According to r2SCAN+D3(BJ), ε-indium monoselenide (+2.4% uniaxial strain along [0001], other dimensions held) has a lowest zone-centre optic mode frequency (negative when imaginary) of 13.93 cm-1.
At the r2SCAN+SOC level, AgBiF4 [I41/amd] (+2.4% biaxial strain in the (001) plane) shows a strain energy of 6.277 meV/atom and an average in-plane normal stress (+ tensile, − compressive) of 2.730 GPa.
At the DD-r2SCANH level, H2SO4 (sulfuric acid) [C2/c] shows a calculated Eg (direct) of 11.77 eV.
According to DFT-HSE06, In3Al3N5As [P3m1] has a density of states within about 0.4 eV of the Fermi energy of 0.086 states/eV per atom.
At the DFT (LDA) level, chalcopyrite AgAlSe2 [I-42d] shows a calculated Eg (direct) of 1.008 eV. In experiments on it, the band gap is 2.7 eV (powder, diffuse reflectance).
According to DFT-r2SCAN, TiFe2Co2Au [Imm2] (+2% biaxial strain in the (001) plane, other dimensions held) (remark: doubtful) has a density of states within about 0.2 eV of the Fermi energy of 0.596 states/eV per atom, a DOS spin polarization near EF of -34.60 %, a maximum spin magnetic moment on a single atom of 2.875 μB, a strain energy of 11.43 meV/atom and an average in-plane normal stress (+ tensile, − compressive) of 6.659 GPa.
According to DFT-PBEsol, BaRuPb2O6 [R-3] has a bulk modulus B of 77 GPa.
According to DFT-HSE06, LaMn2Si2 [I4/mmm] (remark: doubtful; without LO-TO splitting) has a highest-frequency Γ mode without LO–TO splitting of 355 cm-1.
According to DFT-PBEsol, SrYAl4 [F-43m] (-0.5% biaxial strain in the (110) plane) (remark: without LO-TO splitting) has a highest-frequency Γ mode without LO–TO splitting of 360 cm-1.
According to DFT-PBEsol, SiGe [P-6m2] (+1.2% shear strain between [0001] and [11-20]) has a strain energy of 0.451 meV/atom and a tangential stress of 0.557 GPa.
According to DFT-HSE06, Sc4LiCu [Cmmm] has a mean atomic volume of 20.9 Å^3/atom.
At the vdW-DF-C09 level, La2IrNi2 [Immm] shows a density of states within about 0.2 eV of the Fermi energy of 0.864 states/eV per atom.
At the DFT-r2SCAN level, SrCdCu4O6 [Pmm2] shows a density of states within about 0.4 eV of the Fermi energy of 0.291 states/eV per atom.
According to DFT-r2SCAN, A15 V3Au [Pm-3n] (+2.4% biaxial strain in the (001) plane) (remark: doubtful; without LO-TO splitting) has a highest-frequency Γ mode without LO–TO splitting of 248 cm-1.
According to DFT-HSE06, HfTiZn [P4/nmm] (remark: doubtful: it relaxed to a cell whose proportions differ from the given one's by over 8%) has a density of states within about 0.2 eV of the Fermi energy of 0.491 states/eV per atom, a modulus of rigidity (Hill average) of 45.42 GPa, a Hill Young's modulus EH of 118.3 GPa, an elastic stiffness coefficient c11 of 138.6 GPa, an elastic stiffness coefficient c12 of 89.19 GPa and an elastic stiffness coefficient c13 of 74.02 GPa.
At the PET-MAD-S 1.6 (machine-learned potential) level, CsLiGeF6 [P312] shows a lowest zone-centre optic mode frequency (negative when imaginary) of 53.12 cm-1.
According to DFT-HSE06, K2Li2ZrSe4 [C2/m] has a lowest zone-centre optic mode frequency (negative when imaginary) of 68.06 cm-1.
At the DFT (LDA) level, Ag2CuSiTe4 [I-42m] (+2% uniaxial strain along [001]) shows a density of states within about 0.2 eV of the Fermi energy of 0.474 states/eV per atom.
According to r2SCAN+D3(BJ), MgBi2Te4 [R-3m] has an E_f of -0.48 eV atom⁻¹.
According to vdW-DF-C09, HfIn2 [P4/mmm] has a ρ0λ within the basal plane of 9.370 10⁻¹⁶ Ω m² and a product of resistivity and electron mean free path along the c direction of 16.82 10⁻¹⁶ Ω m².
According to DFT-HSE06, TiMo2Si2C5 [R3m] (-1% biaxial strain in the (0001) plane) has a density of states within about 0.2 eV of the Fermi energy of 0.346 states/eV per atom, a strain energy of 3.079 meV/atom and an average in-plane normal stress (+ tensile, − compressive) of -4.165 GPa.
According to PET-OMAD-S (machine-learned potential), Hf2TaNbGe2 [Immm] (+1.5% shear strain between [001] and [010]) (remark: without LO-TO splitting) has a highest-frequency Γ mode without LO–TO splitting of 261 cm-1.
At the PET-OMat-S (machine-learned potential) level, In2SSe2 [I41md] shows a mean atomic volume of 35.2 Å^3/atom.
At the PET-OMat-S (machine-learned potential) level, TiIr5 [Cmmm] (remark: without LO-TO splitting) shows a highest-frequency Γ mode without LO–TO splitting of 241 cm-1.